When NiSbTe4 (P2/m) (-0.8% biaxial strain in the (010) plane) is calculated with GGA-PBEsol, the calculated bandgap energy is 0.0 eV.

When Ga2BiLaO6 (P4/mmm, #123) is calculated with GGA-PBE, the D_calc is 8.104 g/cc, the average nearest-neighbor distance ⟨dNN⟩ is 2.114 Å, the a is 3.912 Å, the lattice constant c is 7.811 Å and the ⟨d⟩ from the Ga site to its 6 NNs is 1.955 Å.

When Al4SbPS3 (P-6m2, #187) (at 8 GPa) is calculated with PET-OMat-S+D3(BJ) (machine-learned potential), the average volume per atom is 19 Å^3/atom.

In experiments on AgGaO2 (Pna21), the volume is 13.59 Å³/atom (293 K, diffraction). When AgGaO2 (R3m) is calculated with rev-vdW-DF2, the average volume per atom is 14 Å^3/atom.

When AlSc2N3 (P-3m1, #164) (-0.8% uniaxial strain along [0001]) is calculated with GGA-PBE, the average volume per atom is 10 Å^3/atom.

When SiGe (P63/mmc) is calculated with GGA-PBE, the longitudinal sound velocity vl (polycrystalline) is 4.844 km/s, the transverse wave speed cT in a polycrystalline solid is 2.415 km/s and the Debye temperature from elastic constants is 305.8 K.

We ran GGA-PBE on a two-dimensional structure of ordered Sn0.5Ge0.5Te (remark: doubtful) and found that its EA is 3.4 eV.

We ran rev-vdW-DF2 on VWSe4 (P-6m2) and found that its ΔHf is -0.6 eV/atom.

We ran GGA-PBEsol on Sn2Co2CuAg3 (P-4m2, #115) and found that its net magnetization is 0.2 μ_B/atom.

When A7 Sb (started as R-3m) is calculated with PET-MAD-S 1.6 (machine-learned potential) (remark: doubtful: it includes the strain energy of another functional's geometry), the structural energy difference relative to the Pm-3m form is -44.83 meV/atom.

We ran GGA-PBE on PtPdCo2Ge4 (Pm) and found that its average volume per atom is 15 Å^3/atom.

When ordered Ta0.5Nb0.5SbO5 (Pm, #6) is calculated with PET-OMAD-S (machine-learned potential), the average volume per atom is 14 Å^3/atom.

When Te5Se7 (P1, #1) (-1% biaxial strain in the (001) plane) is calculated with GGA-PBEsol, the strain energy Es is 1.159 meV/atom and the mean in-plane stress σ∥ (positive = tensile) is -0.610 GPa.

When a two-dimensional structure of HfO2 (on the lattice of PtO2) is calculated with GGA-PBE, the calculated minimum direct band gap is 5.134 eV.

As measured, unstrained SiO2 (P1) has a volume of 14.74 Å³/atom (diffraction). We ran PET-MAD-S 1.6 (machine-learned potential) on SiO2 (P1, #1) (+1% biaxial strain in the (001) plane) and found that its average volume per atom is 17 Å^3/atom.

We ran PBEsol+D3 on SrSi6N8 (Imm2) and found that its calculated minimum direct band gap is 3.525 eV.